formula & space group & system & theory & result & measured \\
\hline
NbS2I2 & P-1 & - & r²SCAN+rVV10 & average volume per atom 28.8 Å³/atom & - \\
trigonal CsCu3S2 & P-3m1, no. 164 & temperature: 300 & PET-MAD, anharmonic (SCPH), on a structure that the potential relaxed and DFT didn't & anharmonicity score at 300 K for classical nuclei from SCPH with an ML potential 0.29 & - \\
orthorhombic Rb2PdO2 & Immm, no. 71 & - & hybrid DFT (HSE06) & calculated E_gap 3.01 eV & - \\
ThPt & Pm-3m & - & DFT (r2SCAN) & magnetic moment 0.00 μ_B/atom & - \\
Tl2Sb & P-62m & - & linear response in r²SCAN & total EPC strength 1.01 & - \\
monoclinic Si2P4O3F2 & C2, no. 5 & - & an independent-particle absorption spectrum (r²SCAN+rVV10, shifted to HSE06's gap) & Δn(589 nm) 0.556; index of refraction at 589 nm 2.19; calculated absorption onset relative to the band gap 0.00 eV & - \\
cubic TlInCl2 & Fm-3m, no. 225 & temperature: 300 & PET-OMat, anharmonic (SCPH), at 300 K (on a structure that the potential relaxed and DFT didn't) & SCPH atomic volume at 300 K using a machine learning interatomic potential 31.31 Å³/atom & - \\
monoclinic RhSiS & P2_1/c, no. 14 & - & DFT (r2SCAN) & formation energy from the elements -0.73 eV/atom & - \\
orthorhombic Cu3Ge & - & - & DFT (r2SCAN) & calculated E_gap 0.00 eV & - \\
rhombohedral Y2Zn17 & R-3m, no. 166 & - & PBEsol, at 300 K with vibrations & PBEsol volume at 300 K including vibrational effects 15.44 Å³/atom & volume = 16.07 Å³/atom (diffraction) \\
tetragonal PbO & P4/nmm, no. 129 & - & hybrid DFT (HSE06) & magnetic moment 0.00 μ_B/atom & - \\
hexagonal PdH & P6_3/mmc, no. 194 & - & DFT (r2SCAN) & density 10.37 g/cm3; atomisation energy per atom 3.26 eV/atom; DOS at the Fermi level 0.248 per eV per atom & PdH (Fm-3m): cohesive energy = 3.29 eV per atom \\
V5Al & P-3m1 & - & DFT (r2SCAN) & formation energy from the elements -0.17 eV/atom & - \\
tetragonal BiOBr & - & - & DD-r²SCANH with spin-orbit coupling & DD-r2SCANH minimum direct gap minus fundamental gap 0.19 eV & - \\
orthorhombic Zn2H3(BF4) & Pmn2_1, no. 31 & - & HSE06+D3 & formation energy from the elements -1.51 eV/atom & - \\
monoclinic Ba(BF4)2 & C2/m, no. 12 & - & r²SCAN+rVV10 & formation energy from the elements -3.54 eV/atom & - \\
orthorhombic NdAuAs2 & Cmme, no. 67 & - & r²SCAN+rVV10 & density 9.13 g/cm3; signed distance to the hull of all other phases (positive above) 43 meV per atom; DOS at the Fermi level 0.31 per eV per atom & - \\
Y2MgRh & Fm-3m & - & DFT (r2SCAN) & density 5.55 g/cm3; signed distance to the hull of all other phases (positive above) 133 meV per atom; atomisation energy per atom 4.25 eV/atom; DOS at the Fermi level 0.66 per eV per atom & - \\
NbRh & P4/mmm & - & phonons alone in PBEsol, at 300 K & 300 K mean free path of conduction electrons 5.2 nm & - \\
HgAsO3 & R3 & - & DFT (r2SCAN) & formation energy from the elements -1.00 eV/atom & - \\
tetragonal AgInTe2 & I-42d, no. 122 & - & DFT (r2SCAN) & average volume per atom 34.1 Å³/atom & volume = 33.02 Å³/atom (diffraction) \\
tetragonal NaRh2As2 & I4/mmm, no. 139 & - & phonons alone in PBEsol, at 300 K & 300 K mean free path of conduction electrons 5.3 nm & - \\
monoclinic Bi2ClF5 & Cm, no. 8 & - & vdW-DF-cx & magnetic moment 0.00 μ_B/atom & - \\
LiMgAuSb & F-43m & - & DFT (r2SCAN) & calculated E_gap 0.00 eV & - \\
orthorhombic NiTeO4 & Cmmm, no. 65 & - & r²SCAN+rVV10 & average volume per atom 10.8 Å³/atom & - \\
rhombohedral VNi2P2 & R-3m, no. 166 & - & DFT (r2SCAN) & maximum local magnetic moment 1.44 μB; net magnetization 0.27 T; abs(P(E_F)) 49 %; energy of the lowest non-ferromagnetic order relative to the ferromagnetic state 10 meV per magnetic atom & - \\
orthorhombic TlGaS3 & Cmc2_1, no. 36 & - & r²SCAN+rVV10 & magnetic moment 0.00 μ_B/atom & - \\
orthorhombic RbNa2CuO2 & Pnnm, no. 58 & - & DFT (r2SCAN) & density 3.54 g/cm3; signed distance to the hull of all other phases (positive above) -13 meV per atom; atomisation energy per atom 3.30 eV/atom & - \\
tetragonal HfTiSi & I4/mmm, no. 139 & - & DFT (r2SCAN) & density 8.19 g/cm3; signed distance to the hull of all other phases (positive above) 23 meV per atom; atomisation energy per atom 6.01 eV/atom; DOS at the Fermi level 0.50 per eV per atom & - \\
trigonal CsZn3PI4 & P3m1, no. 156 & - & r²SCAN+rVV10 & density 4.70 g/cm3; signed distance to the hull of all other phases (positive above) 21 meV per atom; atomisation energy per atom 2.50 eV/atom & - \\
NiAs-type RhTe & - & - & DFT (r2SCAN) & density 9.58 g/cm3; signed distance to the hull of all other phases (positive above) 54 meV per atom; atomisation energy per atom 4.20 eV/atom; DOS at the Fermi level 0.58 per eV per atom & - \\
tetragonal Sr2MgMoO6 & - & - & DFT (r2SCAN) & density 5.29 g/cm3; signed distance to the hull of all other phases (positive above) -36 meV per atom; atomisation energy per atom 5.70 eV/atom & - \\